We ran PET-MAD-S 1.6 (machine-learned potential) on Ta₂O₅ (space group Cmmm, No. 65) (-1% (010) biaxial strain) and found that its volume is 13.6 Å³ per atom. In the lab, unstrained Ta2O5 (Pmmm) shows a volume of 12.73 Å³/atom (diffraction).
When ZrSiC₂ (space group P6₃mc, No. 186) is calculated with MACE-MPA-0 (machine-learned potential), the bulk modulus is 147 GPa.
We ran revPBE on Al₅ZrC₆ (space group C2/m, No. 12) (sheared by +4.5% between the [010] and [001] axes) and found that its density of states within about 0.4 eV of the Fermi level is 0.518 states/eV per atom.
We ran PET-OMat-S (machine-learned potential) on Ga₄FeAgSe₈ (space group C2, No. 5) (remark: without LO-TO splitting) and found that its top optical phonon is 257 cm⁻¹.